Computed values

## potarite (HgPd), (001) in-plane biaxial strain of +4.5%, no out-of-plane cell relaxation
AM05 results
density of states within about 0.2 eV of the Fermi level: 0.322 states/eV per atom
mean Fermi velocity: 8.543 10⁵ m/s
energy relative to the unstrained cell: 56.47 meV/atom
mean in-plane stress, positive in tension: 10.55 GPa

## Cs2PtC2 (space group P-3m1)
DFT (r2SCAN) results
theoretical smallest direct gap: 1.426 eV

## V₃HfC₄ (space group No. 12)
GFN1-xTB (tight binding) results
volume: 9.3 Å³ per atom

## Ni (nickel) (space group No. 225), ferromagnetic order
DFT (PBEsol) results
net magnetic moment: 0.65 μB per atom
lab value: Ni (Fm-3m): saturation moment per atom 0.606 μB (extrapolated to 0 K)

## TlFeO3 (space group R-3c), -3% biaxial strain in the (10-10) plane
DFT (PBE) results
volume: 11.0 Å³ per atom
lab value: unstrained TlFeO3 (Pnma): volume 11.28 Å³/atom (diffraction)

## Ga3PSb2 (space group I-4m2)
DFT (PBEsol) results
formation energy: -0.16 eV per atom

## As₂SiTeO₈ (space group No. 6)
RPBE results
theoretical band gap: 1.64 eV

## Zn₅Mg₃SSe₇ (space group No. 6), biaxial ε∥ = +1.5%, (010) plane
DFT (PBE) results
longest distance from Se to its first shell of neighbours: 2.639 Å
strain normal to the (010) plane: -1.080 %

## Al₅GaAs₆ (space group No. 25), -1% strain applied along the [010] axis
DFT (PBE) results
theoretical smallest direct gap: 1.444 eV

## ilmenite-type manganese metagermanate (space group No. 148)
rigid-ion Morse (force field) results
volume: 10.5 Å³ per atom
lab value: MnGeO3 (Pbca): volume 12.20 Å³/atom (diffraction)

## ZrMoSiN (space group R3m)
DFT (PBE) results
formation energy: -0.58 eV per atom

## ZnLiCsF₄ (space group No. 123), pressure: 4 GPa
DFT (PBE) results
mean electron effective mass: 0.54 electron masses

## HgZnS2 (space group P63mc)
Stillinger-Weber (force field) results
bulk modulus: 87 GPa

## Ti₃SnTe₈ (space group No. 81)
DFT (PBEsol) results
remark: without LO-TO splitting
highest zone-center phonon frequency: 273 cm⁻¹

## VNbO4 (space group I-4m2)
DFT (PBEsol) results
density of states within about 0.2 eV of the Fermi level: 0.572 states/eV per atom
spin polarisation near the Fermi level: 89.74 %
largest spin moment on one atom: 1.645 μB

## Na2Fe2Nb4O13 (space group C2/m)
DFT (r2SCAN) results
net magnetic moment: 0.00 μB per atom

## Mg2AsI (space group R3m), -3% biaxial strain in the (0001) plane
PET-OMAD-S (machine-learned potential) results
remark: without LO-TO splitting
highest zone-center phonon frequency: 352 cm⁻¹

## pyrochlore ytterbium titanate, biaxial ε∥ = +1.5%, (001) plane
DFT (PBEsol) results
volume: 11.4 Å³ per atom
lab value: unstrained Yb2Ti2O7 (Fd-3m): volume 11.68 Å³/atom (diffraction)

## ZrBaO₂Se (space group No. 123), pressure: 10 GPa
DFT (PBEsol) results
volume: 17.8 Å³ per atom

## NbWO4 (space group Cmmm), +2.4% biaxial strain in the (001) plane
PET-MAD-S 1.6 (machine-learned potential) results
volume: 11.7 Å³ per atom

## rutile vanadium dioxide (space group No. 136), -1.2% strain applied along the [001] axis
DFT (PBE) results
volume: 9.9 Å³ per atom
lab value: unstrained VO2 (P42/mnm): volume 9.77 Å³/atom (diffraction)

## hexagonal close-packed magnesium metal, biaxial ε∥ = -1.2%, (112̄0) plane
MACE-MPA-0 (machine-learned potential) results
lowest optical phonon at the zone centre (negative if imaginary): 121.1 cm⁻¹

## ZrGeO4 (space group I-4m2), at 6 GPa
DFT (PBEsol) results
static dielectric constant: 12.2

## ordered Si₀.₅Ge₀.₅ (space group No. 25), biaxial ε∥ = -1.5%, (001) plane
DFT (PBE) results
theoretical band gap: 0.27 eV
lab value: Si0.5Ge0.5 (alloy, amorphous): optical gap 1.43 eV (film, hydrogenated a-Si,Ge:H, about 50 at.% Ge, magnetron sputtered, Tauc plot)

## Y₂Se₃ (yttrium sesquiselenide) (space group No. 166)
PBE+D3(BJ) results
shear modulus (Hill average): 17.89 GPa
Young's modulus (Hill average): 45.50 GPa
elastic constant C11: 84.66 GPa
elastic constant C12: 23.03 GPa
elastic constant C13: 14.92 GPa

## ReTi₃S₈ (space group No. 187), pressure: 0.5 GPa
DFT (r2SCAN) results
density of states within about 0.4 eV of the Fermi level: 0.338 states/eV per atom

## VCrS₄ (space group No. 187), biaxial ε∥ = +0.75%, (0001) plane
DFT (LDA) results
remark: doubtful
volume: 15.5 Å³ per atom

## WRu (space group P-6m2)
DFT (r2SCAN) results
density of states within about 0.2 eV of the Fermi level: 0.754 states/eV per atom
mean Fermi velocity: 5.313 10⁵ m/s

## AlGaO₃ (space group No. 160), biaxial ε∥ = -0.8%, (112̄0) plane
DFT (PBEsol) results
lattice constant a: 3.064 Å
lattice constant c: 17.40 Å
density: 5.058 g/cm³
mean distance to the nearest neighbour: 1.878 Å
shortest distance from O to its first shell of neighbours: 1.774 Å
longest distance from O to its first shell of neighbours: 2.044 Å

## ReMoTe₄ (space group No. 187), pressure: 3 GPa
DFT (PBEsol) results
net magnetic moment: 0.00 μB per atom

## SnS (tin(II) sulfide), two-dimensional crystal
PET-OMat-S (machine-learned potential) results
remark: without LO-TO splitting
highest zone-center phonon frequency: 254 cm⁻¹

## BiBaS₂Br (space group No. 107)
SCAN results
density of states within about 0.2 eV of the Fermi level: 0.213 states/eV per atom